[PBE0@PBE] orthorhombic HfSi₂N₄ (space group Imma): calculated smallest direct gap = 2.579 eV
[r2SCAN] CuPt-ordered GaAlAs₂: lattice constant a = 4.012 Å, lattice constant c = 19.65 Å, density = 4.485 g/cm³, mean distance to the nearest neighbour = 2.455 Å
[r2SCAN] In₂ClBr, 2D slab, biaxial in-plane strain ε = +1% (remark: doubtful): ionization energy = 5.31 eV
[rev-vdW-DF2] FeTe (space group Cmme), -1.2% biaxial strain in the (001) plane: lattice constant a = 5.123 Å, lattice constant b = 5.299 Å, lattice constant c = 6.337 Å, density = 7.082 g/cm³, mean distance to the nearest neighbour = 2.530 Å, shortest distance from Te to its first shell of neighbours = 2.530 Å; vs measured: unstrained FeTe (P4/nmm): density = 6.8 g/cm³
[GFN1-xTB (tight binding)] rhombohedral Si₅C₃ (space group R3m), under an applied pressure of 3 GPa (remark: doubtful: it relaxed to a cell whose proportions differ from the given one's by over 8%): volume = 13.0 Å³ per atom
[PBEsol] rhombohedral sodium bismuth titanate (space group R3): calculated band gap = 2.71 eV; vs measured: Na0.5Bi0.5TiO3 (alloy, R3c): optical gap = 3.03 eV (ceramic, direct-gap Tauc plot, UV-visible Tauc plot)
[r2SCAN] rock-salt strontium telluride (space group Fm3̄m): calculated smallest direct gap = 2.892 eV; vs measured: smallest direct gap = 3.6 eV (optical spectroscopy)
[vdW-DF2] rhombohedral Li₄TaIr₃O₈ (space group R3̄m): density of states within about 0.4 eV of the Fermi level = 0.319 states/eV per atom, spin polarisation near the Fermi level = 63.29 %, largest spin moment on one atom = 0.491 μB
[PBEsol] rhombohedral Pb₆ZnSe₇ (space group R3̄m): density = 8.236 g/cm³, mean distance to the nearest neighbour = 2.973 Å, lattice constant a = 4.227 Å, lattice constant c = 72.77 Å, mean distance from the Se site to its 6 nearest neighbours = 2.997 Å
[LDA (VWN)] cubic tetranickel nitride (space group Pm3̄m), -0.5% equibiaxial strain in (110): density of states within about 0.2 eV of the Fermi level = 1.574 states/eV per atom, spin polarisation near the Fermi level = -38.34 %, largest spin moment on one atom = 0.580 μB
[PBEsol] orthorhombic Al₃P₂As (space group Imm2), +1% [001] uniaxial strain: calculated smallest direct gap = 1.446 eV
[PBE] GeSiO4 (space group C2): mean distance from the Ge site to its 4 nearest neighbours = 1.756 Å